PET-OMat-S (machine-learned potential) predicts that MgCdSi2P4 in I-4 has a volume of 21.4 Å³ per atom. PET-OMat-S (machine-learned potential) predicts that monoclinic Pt2Co3Fe in P2/m has a volume of 12.8 Å³ per atom. r2SCAN meta-GGA gives La2Pt2SbP in P3m1 a resistivity from phonons at 300 K (in the basal plane) of 49.44 μΩ cm, a resistivity from phonons at 300 K (along c) of 279.0 μΩ cm, an electron-phonon coupling constant λ of 0.319 and an electrons' mean free path at 300 K of 5.498 nm. vdW-DF2 gives monoclinic Ti4SiO in P2/m a volume of 15.1 Å³ per atom. DFT (PBEsol) predicts that orthorhombic IrRu7 in Fmm2 (remark: without LO-TO splitting) has a highest zone-center phonon frequency of 265 cm⁻¹. HISS+SOC predicts that trigonal PtHf3S3Se5 in P3m1 (ε_biax = -2% in the (0001) plane) has a calculated smallest direct gap of 1.701 eV. DFT (PBEsol) gives tetragonal In2Zr3Si in P4/mmm (remark: without LO-TO splitting) a highest zone-center phonon frequency of 341 cm⁻¹. RPA@r2SCAN gives tetragonal Sr2SiO4 in I4/mmm a formation energy of -3.13 eV per atom. Measurements on Sr2SiO4 (phase not stated) find a formation enthalpy of -2304.5 kJ/mol (298 K). PET-MAD-S 1.6 (machine-learned potential) predicts that Cd2HfO4 in C2/m (+2.25% biaxial strain in the (001) plane) has an energy relative to the unstrained cell of 5.736 meV/atom and a mean in-plane stress, positive in tension of 2.931 GPa. SCAN gives cubic RuLuNaH6 in F-43m (remark: doubtful) a hole mass (harmonic mean over directions) of 9.235 m_e. DFT-LDA predicts that Hf3NbC4 in Pm-3m (on the lattice of Hf3ZrC4) has a density of states within about 0.2 eV of the Fermi level of 0.206 states/eV per atom. DFT-LDA predicts that tetragonal LaVO4 in I41/amd (at 1.5 GPa) has a volume of 14.4 Å³ per atom. As measured, LaVO4 (P21/c) at ambient pressure has a volume of 13.91 Å³/atom (diffraction). GW (G₀W₀@r2SCAN) gives cubic MgS2 in Pa-3 a calculated smallest direct gap of 4.487 eV. TM gives cubic AlRhTiMg in F-43m a volume of 15.0 Å³ per atom. DFT (PBEsol) predicts that tetragonal In7NP6 in I-4m2 has a formation energy of -0.12 eV per atom. r2SCAN+rVV10 gives orthorhombic NiIrMo2 in Pmmm a formation energy of -0.14 eV per atom. HSE06 hybrid DFT predicts that monoclinic Sn2Sr4TeSe5 in C2/m has a mean electron effective mass of 0.27 electron masses. DFT (PBEsol) predicts that trigonal Cd2ZnSe3 in P3m1 (remark: without LO-TO splitting) has a highest zone-center phonon frequency of 229 cm⁻¹. r2SCAN meta-GGA predicts that AgCuIn in I4mm (-3% biaxial strain in the (100) plane) has a lattice constant c of 9.118 Å, a density of 9.444 g/cm³, a mean distance to the nearest neighbour of 2.745 Å, a shortest distance from In to its first shell of neighbours of 2.784 Å, a longest distance from In to its first shell of neighbours of 3.474 Å and a strain normal to the (100) plane of 6.024 %. PET-OMat-S (machine-learned potential) predicts that tetragonal Ga2FeSe4 in I-42m has a bulk modulus of 37 GPa. HSE06 hybrid DFT gives orthorhombic GaPd3Ba2 in Pmm2 a formation energy of -0.69 eV per atom. PET-OMAD-S (machine-learned potential) predicts that tetragonal ZnCaAsF in P4/nmm has an elastic constant C44 of 30.21 GPa, a Poisson's ratio (Hill average) of 0.276, a longitudinal speed of sound in a polycrystal of 4.682 km/s, a transverse speed of sound in a polycrystal of 2.606 km/s and an elastic Debye temperature of 336.6 K. r2SCAN meta-GGA gives rhombohedral Cd5SSe2Te2 in R3m a volume of 24.4 Å³ per atom. HSE12s gives orthorhombic MoHfSi4C6 in Pmm2 a volume of 11.5 Å³ per atom.